DFT results

In the lab, Si3N4 (P31c) shows a volume of 10.49 Å³/atom (diffraction). DFT (LDA) predicts that alpha-Si3N4 has an average volume per atom of 10 Å³ per atom.

DFT-PBE predicts that GaInAsBi (space group R3m, No. 160) (fixed GaInAsSb cell) has a lowest optical phonon frequency at Γ (imaginary shown as negative) of 30.93 cm⁻¹.

DFT-PBEsol gives SnGeO4 (space group Pmn21, No. 31) (uniaxially strained by +2% along [100]) an effective mass of electrons of 0.18 mₑ.

vdW-DF-cx predicts that RhCo (space group R-3m, No. 166) (uniaxially strained by +2% along [11-20]) has a DOS within ~0.2 eV of EF of 1.559 states/eV per atom, an average band velocity magnitude at EF of 3.396 10⁵ m/s, a spin polarization P close to the Fermi level of -26.22 % and a highest spin moment of any atom of 1.817 μ_B.

PET-OMat-S (machine-learned potential) gives PdNiGe (space group P63/mmc, No. 194) (remark: without LO-TO splitting) a maximum zone-center phonon frequency (no LO-TO splitting) of 241 cm⁻¹.

DFT (LDA) predicts that MgSnN2 (space group R3m, No. 160) ((11-20)-plane biaxial strain: +3%) has an energy relative to the unstrained structure of 18.08 meV per atom and a direction-averaged in-plane stress σip (positive for tension) of 6.710 GPa.

revPBE+D3(BJ) predicts that Ga5P4Sb (space group Imm2, No. 44) has a calculated lowest direct bandgap of 0.601 eV.

r2SCAN+rVV10 predicts that SrPbTi2O6 (space group P4/mmm) (-1% biaxial strain in the (001) plane) has an energy relative to the unstrained structure of 3.271 meV per atom and a direction-averaged in-plane stress σip (positive for tension) of -4.158 GPa.

PBE+U predicts that SnSi2O6 (space group C222, No. 21) has a calculated lowest direct bandgap of 3.201 eV.

SevenNet-l3i5 (machine-learned potential) gives Pd3Pt (space group Pm-3m, No. 221) (fixed Fe3Pt cell) a longitudinal sound velocity vl (polycrystalline) of 5.936 km s⁻¹, a transverse sound velocity vt of the polycrystalline aggregate of 2.598 km s⁻¹ and an elastic Debye temperature θD of 370.8 K.

DFT-PBE gives V3CdN (space group Pm-3m, No. 221) (remark: doubtful) a net magnetization of 0.3 μB per atom.

When unstrained SiO2 (P42/mnm) is measured, the highest zone-centre phonon is 966.2 cm⁻¹ (Raman). PET-OMAD-S+D3(BJ) (machine-learned potential) predicts that high cristobalite (SiO2) (+2.4% uniaxial deformation along [111], cell otherwise fixed) (remark: without LO-TO splitting) has a maximum zone-center phonon frequency (no LO-TO splitting) of 1152 cm⁻¹.

DFT-r2SCAN gives HfRuN (space group Pm, No. 6) a DOS within ~0.4 eV of EF of 0.525 states/eV per atom.

DFT-PBEsol gives ZrTa6C7 (space group R-3m, No. 166) (uniaxially strained by -1% along [0001]) an average volume per atom of 11 Å³ per atom.

rigid-ion Morse (force field) predicts that cuprite Cu2O (uniaxially strained by +1% along [111]) has an energy relative to the unstrained structure of 0.219 meV per atom and a tension-positive uniaxial stress of 0.535 GPa.

DFT-HSE06 predicts that K2Zn3N2Te (space group P6/mmm) (at 1.5 GPa) has a calculated Eg of 1.9 eV.

rVV10 gives NbSn2S6 (space group P-3m1, No. 164) a ΔEf of -0.7 eV/atom.

PBE+D3(BJ) predicts that LiInSe2 (space group P3m1, No. 156) (remark: doubtful: the gap is so narrow that the bands may be inverted) has a directional harmonic mean hole mass ⟨1/mh*⟩⁻¹ of 0.394 mₑ.

revPBE predicts that Sn2HgSeTe2 (space group P-3m1, No. 164) has a DOS within ~0.2 eV of EF of 0.361 states/eV per atom.

HSE06@PBE predicts that a 2D sheet of PbBr2 (biaxially strained in plane by +2.4%) has a calculated Eg of 3.4 eV.

CHGNet 0.3.0 (machine-learned potential) predicts that rhombohedral BiAlO3 (space group R3c, No. 161) has an average volume per atom of 11 Å³ per atom.

HSE06@PBE predicts that W2MoO9 (space group Cmmm, No. 65) (P = 5 GPa) has a calculated lowest direct bandgap of 2.615 eV.

DFT-PBE predicts that In6GaSb7 (space group R3m, No. 160) ((0001)-plane biaxial strain: -1.6%) has an a of 4.578 angstrom, a length of lattice vector c of 80.48 angstrom, a ρ_calc of 5.495 g/cm³, a nearest-neighbor distance averaged over all atoms of 2.809 angstrom, a minimum first-shell distance around Ga of 2.698 angstrom and a distance from Ga to its farthest first-shell neighbor of 2.765 angstrom.

PBE+U predicts that Sb2TaVO8 (space group P-1) has a highest spin moment of any atom of 0.000 μ_B.

rev-vdW-DF2 gives CrSe2 (space group P-3m1, No. 164) ((0001)-plane biaxial strain: +1.5%) a net magnetization of 0.7 μB per atom.

In experiments on GaAl3O6 (alloy, R-3c), the band gap is 7.88 eV (film, XPS energy-loss onset). DFT-r2SCAN predicts that GaAl3O6 (space group R3) has a calculated Eg of 5.7 eV.

HSEsol predicts that a 2D sheet of HfTi2Se6 (+1.2% in-plane uniaxial strain perpendicular to the shortest lattice vector) (remark: doubtful: the step to a band edge, which was taken from another method's bands, may not hold here) has an electron affinity χ of 5.2 eV.

PET-MAD-S 1.6+D3(BJ) (machine-learned potential) predicts that WSSe (space group P-3m1, No. 164) has a stiffness matrix element C44 of 8.08 GPa and a Poisson's ratio νH in the Hill approximation of 0.250.

DFT-PBEsol predicts that CdMnTe2 (space group R3m, No. 160) (remark: not the ground state) has a highest spin moment of any atom of 4.262 μ_B.

rSCAN predicts that HfLu (space group P-6m2, No. 187) has a DOS within ~0.2 eV of EF of 1.141 states/eV per atom and an average band velocity magnitude at EF of 3.073 10⁵ m/s.

DFT (LDA) predicts that ZrW2MoN4 (space group P3m1, No. 156) has a calculated Eg of 0.0 eV.

DFT-HSE06 gives a 2D sheet of HfZrSn2Se8 (uniaxial strain εxx = -2.4%, x ∥ shortest lattice vector) (remark: doubtful: the step to a band edge, which was taken from another method's bands, may not hold here) a work function Φ of 6.1 eV.